DFT results

CsPbClBr<sub>2</sub> [#123] was studied in PBE0, where its calculated smallest direct gap equals 2.768 eV. Experiment gives CsPbClBr2 (alloy, Pnma) a band gap of 2.59 eV.
Within rigid-ion Morse (force field), Mg<sub>4</sub>Zn<sub>3</sub>O<sub>7</sub> [#44] is found to have a volume per atom of 9.3 Å3/atom.
PbFCl-type SrFCl (+1.2% biaxial strain in the (001) plane) was studied in GGA-PBEsol, where its electron effective mass m* equals 0.55 m_0.
wurtzite CuCl [P63mc] was studied in GGA-PBEsol, where its volume per atom equals 18.6 Å3/atom. Experimentally, it has a volume of 21.25 Å³/atom (diffraction).